DFT results

When WMoN$_2$ (space group Cm) is calculated with PBEsol, the length of lattice vector a is 9.830 Å, the b lattice parameter is 5.679 Å, the unit cell dimension c is 5.673 Å, the crystallographic density D$_x$ is 12.91 g cm⁻³, the mean NN distance is 2.142 Å and the β (conventional cell) is 90.06 °. When ScGaO$_3$ (space group Cm) (-2.4% biaxial strain parallel to (010), zero out-of-plane strain) is calculated with r2SCAN, the strain energy per atom is 16.38 meV/atom and the average in-plane stress (σ$_{xx}$ + σ$_{yy}$)/2 (tensile > 0) is -10.13 GPa. When Ti2PtNiSn2 (space group R3m) is calculated with MACE-MPA-0 (machine-learned potential), the bulk modulus B is 130 GPa. When Ga$_3$P$_2$As (space group Imm2) (in the In$_3$P$_2$As lattice) is calculated with PBEsol, the mean NN distance is 2.550 Å and the mean distance between the gallium site and the 4 closest atoms is 2.576 Å. When Sc$_6$VTe$_2$ (space group P$\bar{6}$2m) is calculated with MACE-MPA-0 (machine-learned potential), the formation energy from the elements is -0.52 eV per atom. In the lab, Lu2Si2O7 (beta (type C), C2/m) shows a Young's modulus of 198 GPa (ceramic, 300 K, nanoindentation). When Lu$_2$Si$_2$O$_7$ (lutetium pyrosilicate) (space group P2$_1$/m) is calculated with MACE-MPA-0+D3(BJ) (machine-learned potential), the Hill shear modulus is 70.36 GPa, the modulus of elasticity (Hill average) is 177.4 GPa, the Hill-averaged Poisson ratio is 0.261, the v$_L$ (polycrystal) is 5.825 km s⁻¹, the polycrystalline transverse sound velocity is 3.314 km s⁻¹ and the θ$_D$ from the mean sound velocity is 476.3 K. In experiments on CdS (F-43m), the highest zone-centre phonon is 246 cm⁻¹ (film, 4.1 nm, 100 K, in situ resonant Raman). We ran PET-MAD-S 1.6+D3(BJ) (machine-learned potential) on wurtzite cadmium sulphide (space group P6$_3$mc) (biaxial ε$_∥$ = -2.4%, (0001) plane) (remark: without LO-TO splitting) and found that its highest optical phonon frequency at Γ is 321 cm-1. Experiment gives Ba2BiTaO6 (R-3) a band gap of 3.2 eV (film, 40 nm, optical absorption). We ran r2SCAN on Ba$_2$BiTaO$_6$ (space group Amm2) and found that its computed E$_{gap}$ is 1.10 eV. We ran PET-MAD-S 1.6 (machine-learned potential) on BGaAl2Sb4 (space group Cm) and found that its θ$_D$ from the mean sound velocity is 303.6 K. As measured, GaSb (F-43m) has a longitudinal speed of sound of 4.3 km/s, a transverse speed of sound of 2.52 km/s and a Debye temperature of 266 K. We ran PBE on zinc-blende gallium antimonide and found that its v$_L$ (polycrystal) is 3.961 km s⁻¹, its polycrystalline transverse sound velocity is 2.330 km s⁻¹ and its θ$_D$ from the mean sound velocity is 247.4 K. When CdZnW$_2$O$_8$ (space group P2) (pressurized to 20 GPa) is calculated with HSE06@PBE, the computed minimum direct energy gap is 4.760 eV. We ran PET-OMAD-S (machine-learned potential) on CsMgBi (space group P4/nmm) and found that its Hill shear modulus is 10.61 GPa, its modulus of elasticity (Hill average) is 26.09 GPa, its elastic stiffness c11 is 37.01 GPa, its elastic stiffness c12 is 5.29 GPa, its elastic stiffness c13 is 9.76 GPa and its elastic stiffness c33 is 22.87 GPa. We ran PBE+D3(BJ) on NbOI$_2$ (niobium oxide diiodide) (space group C2) (-1% uniaxial strain parallel to [001]) and found that its strain energy per atom is 0.741 meV/atom and its tension-positive uniaxial stress is -0.888 GPa. When PdNi$_3$Si$_4$ (space group Pm) (biaxial ε$_∥$ = -1%, (100) plane) is calculated with GFN1-xTB (tight binding) (remark: doubtful: it relaxed to a cell whose proportions differ from the given one's by over 8%), the strain energy per atom is 0.956 meV/atom and the average in-plane stress (σ$_{xx}$ + σ$_{yy}$)/2 (tensile > 0) is -1.052 GPa. We ran PBEsol on PdAuAg$_2$ (space group Pmm2) (biaxial ε$_∥$ = -2%, (001) plane) (remark: doubtful) and found that its strain energy per atom is 9.673 meV/atom. When Mg2PdAl (space group F-43m) is calculated with r2SCAN, the formation energy from the elements is -0.43 eV per atom.